Neutral Vac_Al in Pt₆PdAl (#123) (32-atom supercell, elemental reference states) was studied in MS-B86bl (remark: doubtful), where its formation energy equals 3.7 eV.
Within DFT (r2SCAN), Zr₂In₃ (#83) is found to have an atomic volume of 22 Å³/atom.
Within vdW-DF2, a two-dimensional crystal of vanadium ditelluride (#160) (3-layer stack) is found to have a theoretical band gap of 0.0 eV.
Within DFT-PBEsol, neutral Vac_In (site 2 of 2) in InGaAlSb₃ (#156) (36-atom simulation cell) (remark: doubtful: the moment doesn't fit the electron count, so bands are partly filled on this k-mesh) is found to have a theoretical ε(lowest unoccupied) − ε(highest occupied) of 0.000 eV.
Within r²SCAN+D3(BJ), a two-dimensional crystal of Mo₃VSe₇Te (#8) (2-layer stack) (remark: doubtful) is found to have a work function of 5.6 eV.
Ta7NbPb (Imm2) was studied in SevenNet-0 (machine-learned potential), where its bulk modulus B equals 162 GPa.
Measurements on HgI2 (I41/amd) find a volume of 39.68 Å³/atom (diffraction). Within r²SCAN+D3(BJ), orange mercuric iodide (#141) is found to have an atomic volume of 41 Å³/atom.
Within DFT-PBEsol, Th₂Al₂C₃ (010) (#58) (slab thickness = 11.5 Å) is found to have a surface energy per unit area of 2.2 J m⁻².
CrPt₅ (110) (#123) (slab thickness = 3.8 Å) was studied in DFT (LDA), where its work function equals 5.6 eV.
Within SCAN+rVV10, TiTaPt₂Al₄ (#25) is found to have a N(E) within ~0.4 eV of EF of 0.591 states/eV per atom.
Br substituting for Se (site 2 of 3) in La3CuSiSe7 (P63) (1 in 14) was studied in DFT (r2SCAN), where its a equals 10.78 Å, its c-axis lattice parameter equals 6.122 Å, its average distance from the dopant site to its nearest neighbor equals 2.491 Å and its relative change in volume per atom equals 0.388 %.
HfMoGe (001) (#62) (slab thickness = 8.3 Å) was studied in r²SCAN+D3(BJ), where its surface energy per unit area equals 2.7 J m⁻².
Within DFT-PBEsol, TaRu₂In (110) (#225) (slab thickness = 8.9 Å) is found to have a surface energy per unit area of 2.3 J m⁻².
Within MACE-MPA-0 (machine-learned potential), Hf₄CuZn (#123) is found to have a minimum optical phonon frequency ω_min at the Γ point (imaginary modes negative) of 60.49 1/cm.
Neutral Cᵢ in Hf₅ZrN₆ (#8) (36-atom simulation cell) was studied in DFT (r2SCAN), where its maximum change in position of a host atom equals 0.739 Å.
Within DFT (r2SCAN), neutral Vac_Mo (site 1 of 3) in Mo₂N₃ (#8) (30-atom simulation cell, N-rich chemical potentials) (remark: doubtful) is found to have a formation energy of 5.3 eV.